First-principles data

r2SCAN run on YGaN2 [P-4m2, no. 115] finished: V/N = 14.7 Å³/atom
PBEsol run on LiCdPTe4 [I-4, no. 82], uniaxially strained by -0.8% along [110] finished: V/N = 32.2 Å³/atom
PET-OMAD-S (machine-learned potential) run on TaRh2 [Cmmm, no. 65], (001) plane strained biaxially by -0.8% finished: V/N = 14.5 Å³/atom
r2SCAN run on PdAg3 [Pm-3m, no. 221] finished: V/N = 16.6 Å³/atom
HSEsol run on CaPdAu6 [I4/mmm, no. 139] finished: V/N = 17.4 Å³/atom
r²SCAN+D3(BJ) run on Ti3TeS5 [Cm, no. 8] finished: V/N = 20.7 Å³/atom
SevenNet-0+D3(BJ) (machine-learned potential) run on In4O4I3Br [Cm, no. 8] finished: V/N = 23.1 Å³/atom
mBEEF run on ordered In0.8Al0.2As [Imm2, no. 44] finished: V/N = 27.3 Å³/atom
SevenNet-0 (machine-learned potential) run on Heusler NbCo2Al [Fm-3m, no. 225] finished: V/N = 13.3 Å³/atom
SCAN+rVV10 run on MgHfPt2 [Fm-3m, no. 225] finished: V/N = 16.3 Å³/atom
SCAN+rVV10 run on LuAl2N3 [Imm2] finished: V/N = 12.1 Å³/atom
r²SCAN+rVV10 run on CsScMnCl6 [P312, no. 149] finished: V/N = 31.4 Å³/atom
MS0 run on TiRu5 [P-62m, no. 189] finished: V/N = 13.8 Å³/atom
rev-vdW-DF2 run on Na2O [P-3m1, no. 164] finished: V/N = 18.4 Å³/atom; vs measured: Na2O (Fm-3m): volume 14.25 Å³/atom (diffraction)
PBEsol run on Ba2HfZrO6 [Fm-3m], at 20 GPa finished: V/N = 13.2 Å³/atom
SevenNet-0 (machine-learned potential) run on Ba3CoN2O [P4/mmm] finished: V/N = 22.0 Å³/atom